[GGA-PBEsol] Ta5Cr3 (P4/mmm) (remark: without LO-TO splitting): highest zone-center phonon frequency = 275 cm⁻¹
[HSE] AlBiTe (Pnma): calculated band gap = 1.3 eV
[r²SCAN] Ti5As3 (P63/mcm): density = 6.073 g/cm³, mean distance to the nearest neighbour = 2.556 Å, lattice constant a = 7.524 Å, lattice constant c = 5.177 Å, mean distance from the As site to its 11 nearest neighbours = 2.752 Å
[DFT-LDA] Cu2MoSe4 (I-42m): mean electron effective mass = 1.03 electron masses
[HSE] TaMo6Cr (Cmmm) (remark: without LO-TO splitting): highest zone-center phonon frequency = 276 cm⁻¹
[PET-MAD-S 1.6 (machine-learned potential)] ordered Cu2HgSi0.5Ge0.5S2Se2 (P1), -0.8% biaxial strain in the (010) plane: energy relative to the unstrained cell = 1.022 meV/atom, mean in-plane stress, positive in tension = -1.002 GPa
[rev-vdW-DF2] CaLaRu4Ge4 (P4/mmm), on the lattice of CaLaCo4Ge4: density of states within about 0.2 eV of the Fermi level = 0.686 states/eV per atom
[GGA-PBEsol] CoCu6Al7 (P2/m), +1.5% biaxial strain in the (001) plane: mean in-plane stress, positive in tension = 1.567 GPa
[GGA-PBEsol] KCoF3 (P4/mmm): volume = 13 Å³ per atom [lab value: KCoF3 (Pm-3m): volume 13.49 Å³/atom (diffraction)]
[DFT-LDA] Nb4RuCo4Ni (P4/mmm) (remark: doubtful: it includes the strain energy of another functional's geometry): formation energy = -0.1 eV per atom
[HSE06+D3(BJ)] C2N2Se3 (Pnma): calculated smallest direct gap = 2.962 eV, hole mass (harmonic mean over directions) = 1.312 m_e
[r²SCAN] TlInMnSnI6 (R3): formation energy = -0.8 eV per atom
[EAM (force field)] PtCuAl6 (P4/mmm): lowest optical phonon at the zone centre (negative if imaginary) = 109.4 cm⁻¹
[r²SCAN] W3Pb (Pm-3n), +1.5% biaxial strain in the (111) plane, other dimensions held: density of states within about 0.2 eV of the Fermi level = 0.596 states/eV per atom, energy relative to the unstrained cell = 12.35 meV/atom, mean in-plane stress, positive in tension = 7.358 GPa
[BEEF-vdW] Fe5Pt4Ni (P4/mmm), +0.75% uniaxial strain along [001]: density of states within about 0.2 eV of the Fermi level = 0.657 states/eV per atom, spin polarisation near the Fermi level = -45.77 %, largest spin moment on one atom = 2.865 μB
[GGA-PBEsol] CsPbInBr5Cl (P1): lattice constant a = 7.291 Å, density = 4.077 g/cm³, mean distance to the nearest neighbour = 2.753 Å